DFT results

Q: What does SevenNet-0 (machine-learned potential) give for Cs2SbO3F [I4mm] (remark: without LO-TO splitting)?
A: The highest Γ-point phonon frequency is 660 1/cm.

Q: What does PBEsol give for NaCO3 [R-3c] (remark: without LO-TO splitting)?
A: The highest Γ-point phonon frequency is 1441 1/cm.

Q: What does PET-OMat-S (machine-learned potential) give for SrSnWO6 [P312] (remark: without LO-TO splitting)?
A: The highest Γ-point phonon frequency is 744 1/cm.

Q: What does HSE06 give for Z phase (NbCrN) (ε_[001] = +2%, uniaxial)?
A: The volume is 11 Å3/atom.
In experiments on unstrained NbCrN (P4/nmm), the volume is 11.36 Å³/atom (diffraction).

Q: What does r²SCAN give for PtNiGe2Si2 [R-3m] (ε_[0001] = +2.4%, uniaxial)?
A: The lowest q = 0 optical phonon frequency ν_opt (minus sign if imaginary) is 54.90 1/cm.

Task: estimate the r²SCAN result for PdRh3 [P4/mmm].
Answer: density 12.29 g/cm³, mean distance to the closest neighbouring atom 2.671 Å, cell parameter a 2.703 Å, unit cell dimension c 7.674 Å and mean Pd-site bond distance (CN = 12) 2.740 Å

Task: estimate the r²SCAN result for Cs2CdTe2 [Ibam].
Answer: density 4.524 g/cm³, mean distance to the closest neighbouring atom 3.283 Å, cell parameter a 8.012 Å, cell parameter along the b axis 15.51 Å, unit cell dimension c 7.483 Å and mean Cs-site bond distance (CN = 8) 3.955 Å

Task: estimate the HSE06 result for BaBi2O6 [P-31m].
Answer: calculated lowest direct band-gap energy E_dir 2.943 eV
Measurements on it find an optical gap of 1.93 eV (diffuse reflectance).

Task: estimate the r²SCAN result for ordered Mg0.25Cd0.75O [P-43m] (ε_[110] = +0.75%, uniaxial).
Answer: volume 15 Å3/atom

Q: What does DSH+SOC give for YSi2NbO8 [I-4]?
A: The calculated lowest direct band-gap energy E_dir is 5.368 eV.

Q: What does vdW-DF3-opt1 give for cristobalite-type BPO4 [I-4]?
A: The volume is 10 Å3/atom.
In the lab, it shows a volume of 10.38 Å³/atom (diffraction).

Q: What does r²SCAN give for 2H-GaAs?
A: The density is 5.279 g/cm³, the mean distance to the closest neighbouring atom is 2.451 Å, the cell parameter a is 3.993 Å, the unit cell dimension c is 6.589 Å and the mean Ga-site bond distance (CN = 4) is 2.454 Å.
Measurements on it find a = 3.989, c = 6.564 Å (powder). Measurements on GaAs (phase not stated) find a density of 5.34 g/cm³ (single crystal, 4 K).